δ-TiH2(110) surface (10.8 Å thick layer) was studied in DFT-r2SCAN, where its E_vac − EF equals 3.13 eV. A nanosheet of rucklidgeite (Bi2PbTe4) (1-layer-thick film) was studied in DFT-HSE06, where its computed Eg^dir equals 1.623 eV. When ZnSiP2 (I-42d) is measured, the formation enthalpy is -123.9 kJ/mol. ZnSiP2 (R3m, #160) was studied in PET-OMat-S (machine-learned potential), where its formation energy equals -0.21 eV/atom. The (11-20) surface of 2H-AgCoO2 (P63/mmc) (7.2 Å film) was studied in DFT-r2SCAN, where its valence band maximum below the vacuum level equals 4.73 eV. Within DFT (LDA), ordered Hf0.5Zr0.5N(110) surface (P4/mmm, #123) (4.5 Å thick layer) is found to have an E_vac − EF of 2.43 eV. A neutral vacancy on the Fe sublattice (site 2 of 2) in ZrFe2PbO6 (R3, #146) (30 atoms per supercell) was studied in PBEsol+U (remark: not the ground state), where its density of states N(E) averaged over approximately EF ± 0.4 eV equals 0.242 states/eV per atom, its DOS spin polarization near EF equals 75.37 %, its total magnetization of the cell equals 21.98 Bohr magnetons and its largest on-site spin moment equals 4.234 Bohr magnetons. Within PBE+D3(BJ), a nanosheet of 3R-MoS2 (3-layer slab) is found to have a computed Eg^dir of 1.604 eV. Within DFT-r2SCAN, beta-AuSe(010) surface (5.6 Å thick layer) is found to have a density of states N(E) averaged over approximately EF ± 0.2 eV of 0.431 states/eV per atom. A nanosheet of Ti2Te2P was studied in DFT-PBEsol, where its E_vac − EF equals 5.00 eV. Within DFT-r2SCAN, an O dopant on a N site in cubic InN (1 in every 16 substituted) is found to have a cell length a of 5.015 Å, a mean dopant–neighbour distance over the 4 closest atoms of 2.237 Å and a change in cell volume per atom of 0.608 %. Within DFT-PBEsol, PbNa2O2(010) surface (P212121, #19) (13.5 Å thick layer) is found to have a computed bandgap of 2.16 eV. Experiment gives GaP (F-43m) a volume of 20.24 Å³/atom (diffraction). zinc-blende GaP (F-43m) was studied in DFT-PBE, where its cell volume per atom equals 20.8 Å^3/atom. Within MACE-MPA-0 (machine-learned potential), NbTa2Sr3O9 (P-3m1, #164) is found to have a cell volume per atom of 13.5 Å^3/atom. A Hg dopant on an In site (site 2 of 3) in In3TlN4 (P3m1, #156) (1 in every 12 substituted) was studied in DFT-HSE06 (remark: doubtful), where its total magnetization of the cell equals 0.000 Bohr magnetons and its largest on-site spin moment equals 0.000 Bohr magnetons. A neutral Nb vacancy in TaNbSSe3 (P3m1) (24-atom cell, from the pure elements) was studied in PBE+D3(BJ), where its ΔEf equals 4.98 eV. A neutral vacancy on the Ir sublattice in OsIrLi2O6 (R-3, #148) (40 atoms per supercell) was studied in DFT-PBE, where its density of states N(E) averaged over approximately EF ± 0.4 eV equals 0.451 states/eV per atom. A neutral P-on-Ru antisite in ZrRuP (P31m) (27-atom cell) was studied in DFT-PBE, where its density of states N(E) averaged over approximately EF ± 0.4 eV equals 0.493 states/eV per atom. Within DFT-r2SCAN, ordered Ga0.8Al0.2Sb(100) surface (Imm2, #44) (4.3 Å thick layer) is found to have a valence band maximum below the vacuum level of 5.09 eV. Within PET-MAD-S 1.6 (machine-learned potential), PtPdRb4Cl8 (I4/mmm, #139) is found to have a bulk modulus B of 13 GPa. Ca4Sb2Se(11-20) surface (P-6m2, #187) (12.4 Å thick layer) was studied in DFT-HSE06, where its valence band maximum below the vacuum level equals 3.88 eV. Within DFT (LDA), an O dopant on a N site (next to 3 Ta and 3 V) in VNbTaN3 (P3m1, #156) (1 in every 12 substituted) is found to have a density of states N(E) averaged over approximately EF ± 0.4 eV of 0.153 states/eV per atom. The (10-10) surface of Zr2AlN (P63/mmc) (8.5 Å film) was studied in DFT-PBEsol, where its E_vac − EF equals 3.39 eV. A Br dopant on a Te site in Sb2Se2Te (R3m, #160) (biaxial ε∥ = +2% on (0001), doping level 1/7) was studied in PBEsol+D3 (remark: doubtful: it includes the strain energy of another functional's geometry), where its substitution energy E_sub equals -0.28 eV. CoFeB2(010) surface (Amm2, #38) (4.3 Å thick layer) was studied in r2SCAN+rVV10, where its total magnetic moment per atom equals 0.75 μ_B/atom.